Computed values

Ag6 Ge2 O7 [P2_1], uniaxial strain ∥ [001]: +2%, transverse dimensions constant; HISS; calculated minimum direct energy gap 2.162 eV
Ga2 S1 Se1 [P2/m]; PBE0; calculated minimum direct energy gap 3.166 eV
O8 P1 Sc2 V1 [I-4m2]; DD-r2SCANH; calculated minimum direct energy gap 5.350 eV [lab value: ScV0.5P0.5O4 (alloy, I41/amd): band gap 3.46 eV (295 K, diffuse reflectance)]
Ag1 B1 Ge1 Se4 [I-4]; WC; calculated minimum direct energy gap 1.360 eV
stannite-type Cu2ZnSiTe4, +2.4% isotropic strain within the (001) plane; OFR2; calculated minimum direct energy gap 0.291 eV [lab value: unstrained Cu2ZnSiTe4 (tetragonal, I-42m): band gap 1.47 eV]
Ag1 Bi2 Li1 Se4 [P2/m]; HSE06; calculated minimum direct energy gap 1.461 eV
Al3 Ga1 P2 Sb2 [Amm2], uniaxial strain ∥ [001]: -3%, transverse dimensions constant; PBEsol; calculated minimum direct energy gap 0.426 eV
rhombohedral S [R-3]; DSH; calculated minimum direct energy gap 4.355 eV
Sn3Ge3Se5Te [P4mm]; r2SCANh; calculated minimum direct energy gap 0.734 eV
CsSnBr3 [P4/mbm], +1.5% biaxial strain in the (001) plane; HSE06; calculated minimum direct energy gap 1.237 eV; strain energy per atom 2.308 meV atom⁻¹; average in-plane stress (σ_xx + σ_yy)/2 (tensile > 0) 0.548 GPa
Pt2 S5 Se1 Ti1 [P3m1]; M06-SX; calculated minimum direct energy gap 1.139 eV
Mg1 O4 Sc2 [Cmce]; HSEsol; calculated minimum direct energy gap 5.137 eV
La2 O6 Sn1 Sr1 [R-3], same cell size and shape as CaLa2SnO6; LDA; calculated minimum direct energy gap 4.603 eV
F6 In1 Na1 Sn1 [P312]; optB86b-vdW; calculated minimum direct energy gap 2.975 eV
As2 Bi1 In1 Se2 Te4 [Pm], +1.5% isotropic strain within the (001) plane; sX-LDA; calculated minimum direct energy gap 0.462 eV
C16H12N8O2 [P-1]; SCAN0; calculated minimum direct energy gap 3.950 eV
Ge1 N8 Si4 Sn1 [Pm]; WC; calculated minimum direct energy gap 2.994 eV
zinc oxide [P3m1], +2.4% isotropic strain within the (0001) plane; HSE06; calculated minimum direct energy gap 2.425 eV; median optical transition energy 9.909 eV [lab value: unstrained ZnO (hexagonal, P63mc): band gap 3.35 eV]
Al1 La4 O12 Y3 [P-1]; GW (G0W0 from HSE06); calculated minimum direct energy gap 6.793 eV
M-type lutetium tantalate, +1% isotropic strain within the (100) plane; HSE06; calculated minimum direct energy gap 5.877 eV; orientationally averaged effective hole mass (harmonic average) 1.686 m_0; strain energy per atom 2.331 meV atom⁻¹; average in-plane stress (σ_xx + σ_yy)/2 (tensile > 0) 3.238 GPa
MgCd3SeSTe2 [Cm]; B3PW91; calculated minimum direct energy gap 1.992 eV
TiSn3S7Se [R3m], -1% uniaxial strain along [0001]; evGW@r2SCAN; calculated minimum direct energy gap 1.640 eV
Mg1 S4 Ta2 [Imm2], at p = 12 GPa; HSE06; calculated minimum direct energy gap 0.914 eV
Al3 Ga3 S6 Se2 Te1 [Cm], +1% isotropic strain within the (001) plane; r2SCAN+rVV10; calculated minimum direct energy gap 1.149 eV